At the r²SCAN+U level, zinc molybdenum oxide (Zn3Mo2O9) (P2_1/m, #11) shows a formation energy of -1.86 eV atom⁻¹.
At the DFT-HSE06 level, double perovskite calcium orthotellurate shows a calculated smallest direct band-gap energy Eg,dir of 5.82 eV, a calculated Eg^SOC of 5.54 eV, a ρ of 4.40 g/cc and a formation energy ΔEcp relative to the most competing phases of 16 meV/atom.
At the DFT-r2SCAN level, the (105) surface of Sr2GaO4 (I4/mmm) shows a surface energy σ of 0.70 J/m^2.
At the DFT-r2SCAN level, nickel indium sulfide (Ni7InS16) (R-3, #148) shows a formation energy of -0.41 eV atom⁻¹.
At the DFT-PBEsol level, rock salt tantalum carbide shows a formation energy of -0.68 eV atom⁻¹. Measurements on it find a formation enthalpy of -144 kJ/mol.
According to DFT-r2SCAN, ordered Ta0.375Nb0.625 (P4/mmm, #123) has a formation energy of 0.00 eV atom⁻¹.
According to DFT-r2SCAN, aluminum zirconium nitride (Al6Zr24N13) (Amm2, #38) (non-spin-polarized) has a ρ of 6.23 g/cc, a cohesion energy of 6.41 eV atom⁻¹ and a density of states at the Fermi level of 0.385 per eV per atom.
According to DFT-r2SCAN, intermetallic Mn6Co5Ga (Cm, #8) has a formation energy of -0.18 eV atom⁻¹.
At the r²SCAN+rVV10 level, a (131) slab of α-gallium shows a WF of 4.54 eV. In the lab, Ga (Cmce) shows a work function of 4.32 eV (polycrystal, photoelectric effect).
According to DFT-r2SCAN, zirconium rhodium nitride (Zr4Rh2N) (Fd-3m, #227) has a cell volume per atom of 17.0 Å³/atom.
According to DFT-r2SCAN, iridium germanide (Ir4Ge) (Cmmm, #65) has a shear modulus G of 75 GPa and an elastic modulus of 204 GPa.
According to r²SCAN+rVV10, potassium cadmium telluride (K6CdTe4) (P6_3mc, #186) has a cell volume per atom of 39.3 Å³/atom.
At the r²SCAN+rVV10 level, a (102) slab of As2Te2S (C2/m, #12) shows a surface energy σ of 0.25 J/m^2.
At the r²SCAN+rVV10 level, samarium gold antimonide (Sm3Au3Sb4) (I-43d, #220) shows a ρ of 10.28 g/cc and a formation energy ΔEcp relative to the most competing phases of -58 meV/atom.
According to r²SCAN+DMFT at 600 K, paramagnetic, calcium cobalt oxide (Ca4CoO6) (R-3c, #167) (double counting: following, kelvin: 600) has a largest persistent on-site moment along one axis in the paramagnetic DMFT solution of 0.98 μ_B and a largest unscreened (instantaneous) local moment along one axis within DMFT of 1.53 μ_B.
According to DFT-HSE06, ordered In0.75Al0.25P (I-42m, #121) has a calculated smallest direct band-gap energy Eg,dir of 1.99 eV and a calculated Eg^SOC of 1.95 eV. Experiment gives In0.75Al0.25P (alloy, P63mc) a band gap of 2.05 eV (nanostructure, 300 K, cathodoluminescence).
According to rev-vdW-DF2, NbTe2 (P-6m2) has a magnetic moment of 0.00 μ_B/atom.
At the r²SCAN with the RPA's correction level, the neutral oxygen vacancy (VO) in magnesium hafnate (R3c, #161) shows a RPA-corrected E_vac (most electronegative element) of 7.32 eV.
According to r²SCAN+D4, Bi2OS2 (P4/nmm, #129) has a shear modulus G of 30 GPa and an elastic modulus of 79 GPa.
At the DFT-HSE06 level, ordered Ba0.2Sr0.8O (I4/m, #87) shows a calculated smallest direct band-gap energy Eg,dir of 4.08 eV and a calculated Eg^SOC of 4.06 eV.
At the DFT-r2SCAN level, calcium aluminum antimonide (Ca3AlSb3) (Pnma, #62) shows a cell volume per atom of 29.7 Å³/atom.
According to r²SCAN+rVV10, ordered Ge0.125Si0.875 (P-43m, #215) has a ρ of 2.75 g/cc, a formation energy ΔEcp relative to the most competing phases of 4 meV/atom and a cohesion energy of 4.72 eV atom⁻¹.
At the DFT-r2SCAN level, a (12-31) slab of niobium ruthenium boride (Nb7Ru6B8) (P6/m, #175) shows a surface energy σ of 2.85 J/m^2.
According to DFT-r2SCAN, Mg2Cu (Fddd) has a formation energy of -0.10 eV atom⁻¹. When Mg2Cu (Fddd) is measured, the formation enthalpy is -28.8 kJ/mol (298 K).